GGA-PBEsol predicts that LaRh2B2N (I4/mmm, No. 139) has a V/N of 12.3 Å³ per atom.

MS-B86bl predicts that AlGeO3 (P-31m, No. 162) has a V/N of 11.9 Å³ per atom.

HSE gives TaC (Cmcm, No. 63) a V/N of 12.1 Å³ per atom. When TaC (Fm-3m) is measured, the volume is 11.04 Å³/atom (diffraction).

GGA-PBEsol predicts that LiHg2AlSe4 (I-4, No. 82) has a V/N of 25.5 Å³ per atom.